Computed values

Calculations on TiAg2In (Fm-3m) with PBEsol yield an electronic density of states near the Fermi level (within about 0.2 eV) of 0.582 states/eV per atom, an average vF of 3.823 10⁵ m/s, a VRH shear modulus G of 26.56 GPa, a Hill-averaged Young's modulus of 74.19 GPa, an elastic stiffness coefficient c11 of 122.9 GPa and an elastic stiffness coefficient c12 of 118.3 GPa. With LDA, we obtain for beta-disodium disulfide ((0001) biaxial strain, ε = +1%) a calculated E_gap of 1.2 eV. Calculations on scheelite-type BaWO4 (I41/a) (-2% biaxial strain in the (001) plane) with GW (G₀W₀@HSE06) yield a calculated minimum vertical band gap of 7.621 eV. With PET-OMat-S (machine-learned potential), we obtain for Pt5Ag3 (Cmmm) a B0 of 171 GPa. Calculations on Fr2Se2S (Cmc21) with LDA+SOC (remark: doubtful: it includes the strain energy of another functional's geometry) yield an energy of mixing ΔE_mix (reference states: Fr2Se3 and Fr2S3, both in space group Cmc21) of 31.04 meV atom⁻¹. With r2SCAN, we obtain for SrMg4S2O3 (Cm) (remark: doubtful) a reciprocal of the direction-averaged inverse hole effective mass of 0.963 m_0. Calculations on CrRh5 (Cmmm) with PET-OMat-S (machine-learned potential) (remark: without LO-TO splitting) yield an ω_max(Γ) of 252 cm⁻¹. When PbSnO3 (Fd-3m) is measured, the band gap is 2.8 eV (powder, UV-vis diffuse reflectance). With HSE06, we obtain for lead metastannate (PbSnO3) (R3m) a calculated minimum vertical band gap of 4.041 eV. With PBEsol, we obtain for GeGa2O4 (Ama2) a B0 of 47 GPa. With HSE06, we obtain for MgScCu (Cmcm) (constrained to the MgScPt lattice) an electronic density of states near the Fermi level (within about 0.2 eV) of 0.553 states/eV per atom. With r2SCAN, we obtain for Hf2GaBi3 (P-4m2) ((001) biaxial strain, ε = -4.5%) a frequency of the lowest Γ-point optical mode (negative values denote imaginary frequencies) of 65.39 cm⁻¹. With PBEsol, we obtain for ordered Ta0.5Nb0.5Al3 (P4/mmm) a frequency of the lowest Γ-point optical mode (negative values denote imaginary frequencies) of -176.8 cm⁻¹. With r2SCAN+D3(BJ)+SOC, we obtain for Rb5CuSbAs (R3m) an effective mass of electrons of 0.22 m_0. Calculations on FrFeF6 (R-3m) with HSE03 (remark: without LO-TO splitting) yield an ω_max(Γ) of 683 cm⁻¹. With PBEsol, we obtain for SrPbHf2S6 (Imm2) (remark: doubtful) an average electronic part of the relative permittivity of 10.39 and a polarization-averaged long-wavelength refractive index of 3.223. Calculations on ordered Ge0.7Si0.3 (R3m) with MACE-MPA-0 (machine-learned potential) yield a frequency of the lowest Γ-point optical mode (negative values denote imaginary frequencies) of 52.41 cm⁻¹. With PBEsol, we obtain for Mg2PbSnTe4 (Pmm2) a B0 of 47 GPa. Calculations on MgTiAuPd (F-43m) with r2SCAN yield a cell volume per atom of 16 A^3/atom. With HSE06, we obtain for CoCN2 (P63/mmc) (-3% biaxial strain in the (0001) plane, other dimensions held) an electronic density of states near the Fermi level (within about 0.2 eV) of 0.239 states/eV per atom, a strain energy of 16.99 meV atom⁻¹ and an avg. in-plane stress (+ = tension) of -11.08 GPa. Calculations on Y3FeNi2 (P4/mmm) with HSE06 yield a frequency of the lowest Γ-point optical mode (negative values denote imaginary frequencies) of 61.43 cm⁻¹. Calculations on Sn2V2CGe3 (Pmm2) with HSE06 (remark: doubtful: the cell isn't fully relaxed) yield a calculated E_gap of 0.0 eV. With HSE06, we obtain for Sn2AsS (R-3m) (uniaxially strained by -3.6% along [11-20]) a cell volume per atom of 24 A^3/atom. Calculations on Sc2In3AlN6 (Cmmm) with SCAN yield a calculated minimum vertical band gap of 1.579 eV. Calculations on Ca2AsP3N8 (P1) with r2SCAN+D4 (remark: doubtful) yield a reciprocal of the direction-averaged inverse hole effective mass of 1.305 m_0.